According to PBE+U, CaCrF5 in C2/c has a volume of 15 Å³ per atom. When CaCrF5 (C2/c) is measured, the volume is 14.11 Å³/atom (diffraction).
At the MACE-MPA-0 (machine-learned potential) level, intermetallic Cu3Ni5 in I4/mmm, tetragonal shows a volume of 11 Å³ per atom.